Computed values

formula, symmetry, system, method, remark, result, measured
L12 NbZn3, -, -, DFT (PBE), -, volume 15.3 Å³ per atom, volume 15.22 Å³/atom (diffraction)
Nb-doped (10^20.49 cm⁻³) WS2 alloyed with 17% WSe2 and grown at 1100 °C with an anion share of 0.9, -, -, r2SCAN, an upper limit, log10 of the compensating charge per cm³ 12, -
"SiMe3(NHtBu), 150 °C", -, -, B3LYP-D3(BJ) energies with OrbMol vibrations in transition-state theory, -, log10 of the selectivity for oxide 10.9, -
alpha-Ti, P63/mmc, (10-10) surface, DFT (r2SCAN), -, work function 3.87 eV, Ti (P63/mmc): work function 4.33 eV (approximate)
Sr2BN2F, Pnma, -, DFT (r2SCAN), -, calculated least direct gap 3.05 eV, -
MgCu2-type BaPd2 (111) surface, -, -, r2SCAN+rVV10, -, surface energy 1.06 J/m², -
CeRhSb, No. 194, -, r2SCAN+rVV10, -, largest atomic moment 0.82 μB; magnetisation 0.00 T; size of the spin polarisation at Fermi level 0.0 %; lead of parallel spins over the best other order -11 meV per magnetic atom, -
Ti7N8, No. 225, He interstitial (He(i)), DFT (r2SCAN), -, binding energy of one added He atom -1.10 eV; volume that one added He atom takes up 2.1 Å³; change of the cell's net moment with one He atom added 0.00 μB, -